DFT results

1. Nb3VSi2C2 (space group P3m1), on the lattice of Nb3VGa2C2: r2SCAN meta-GGA electron-phonon resistivity at 300 K 33.0 μΩ·cm
2. Mg2In (space group Immm): GGA-PBEsol electron-phonon resistivity at 300 K 5.5 μΩ·cm
3. Nb3Mo (space group Cmcm): r2SCAN meta-GGA electron-phonon resistivity at 300 K 14.7 μΩ·cm
4. Ti2MoCu (space group Fm-3m): r2SCAN meta-GGA electron-phonon resistivity at 300 K 17.5 μΩ·cm
5. Zr2AuAg (space group Pmmm): GGA-PBEsol electron-phonon resistivity at 300 K 21.8 μΩ·cm
6. Au2AgZn (space group P4/mmm): r2SCAN meta-GGA electron-phonon resistivity at 300 K 5.4 μΩ·cm
7. PtAu3 (space group Pm-3m), on the lattice of PtPd3: GGA-PBEsol electron-phonon resistivity at 300 K 2.4 μΩ·cm
8. TiTaMo2 (space group Pmmm): r2SCAN meta-GGA electron-phonon resistivity at 300 K 17.8 μΩ·cm
9. RuIrNiAl3 (space group P3m1), on the lattice of RuCoNiAl3: GGA-PBEsol electron-phonon resistivity at 300 K 7.3 μΩ·cm
10. WMo3 (space group Cmmm): r2SCAN meta-GGA electron-phonon resistivity at 300 K 5.6 μΩ·cm
11. B2 RuAl (space group Pm-3m), -3.6% uniaxial strain along [001]: r2SCAN meta-GGA electron-phonon resistivity at 300 K 6.5 μΩ·cm; vs measured: unstrained RuAl (Pm-3m): resistivity = 14.3 μΩ cm (polycrystal, 300 K, van der Pauw)
12. BaCaZn (space group I4mm): r2SCAN meta-GGA electron-phonon resistivity at 300 K 52.0 μΩ·cm
13. Hf2Zr3In (space group P4/mmm): r2SCAN meta-GGA electron-phonon resistivity at 300 K 57.8 μΩ·cm
14. TaPt2Ag (space group I4/mmm): r2SCAN meta-GGA electron-phonon resistivity at 300 K 34.7 μΩ·cm
15. Mo3Al2Si4 (space group C2): GGA-PBEsol electron-phonon resistivity at 300 K 53.8 μΩ·cm
16. TaPdIn (space group Cmcm): GGA-PBEsol electron-phonon resistivity at 300 K 33.6 μΩ·cm
17. TaW2Nb (space group Pm), on the lattice of TaW2Mo: GGA-PBEsol electron-phonon resistivity at 300 K 5.1 μΩ·cm
18. LiAgCu (space group P3m1), on the lattice of PdAgCu: GGA-PBEsol electron-phonon resistivity at 300 K 6.8 μΩ·cm
19. SrAg2Ge2 (space group I4/mmm), on the lattice of SrNi2Ge2: GGA-PBEsol electron-phonon resistivity at 300 K 6.8 μΩ·cm
20. SrCo2Ge2 (space group I4/mmm): r2SCAN meta-GGA electron-phonon resistivity at 300 K 16.4 μΩ·cm
21. NiSbTe (space group Pmn21): r2SCAN meta-GGA electron-phonon resistivity at 300 K 19.2 μΩ·cm
22. YScAl6 (space group P-6m2): GGA-PBEsol electron-phonon resistivity at 300 K 20.9 μΩ·cm
23. YZrLi2 (space group Fm-3m), on the lattice of YZrZn2: r2SCAN meta-GGA electron-phonon resistivity at 300 K 52.1 μΩ·cm
24. TiCu2Ir (space group Pmm2): r2SCAN meta-GGA electron-phonon resistivity at 300 K 28.5 μΩ·cm
25. YHfCu4 (space group P4/mmm): GGA-PBEsol electron-phonon resistivity at 300 K 25.8 μΩ·cm
26. TaW3 (space group P2/m): r2SCAN meta-GGA electron-phonon resistivity at 300 K 4.5 μΩ·cm
27. AuCuGa4 (space group P4/mmm): GGA-PBEsol electron-phonon resistivity at 300 K 10.1 μΩ·cm
28. TaWN (space group P31m): GGA-PBEsol electron-phonon resistivity at 300 K 56.3 μΩ·cm
29. Ti2W3C2N3 (space group P-6m2): GGA-PBEsol electron-phonon resistivity at 300 K 64.6 μΩ·cm
30. Ti2TaCu3 (space group P2/m): GGA-PBEsol electron-phonon resistivity at 300 K 26.9 μΩ·cm
31. TiTa2W3 (space group P-3m1): GGA-PBEsol electron-phonon resistivity at 300 K 15.9 μΩ·cm
32. RhPt3 (space group P4/mmm): r2SCAN meta-GGA electron-phonon resistivity at 300 K 12.4 μΩ·cm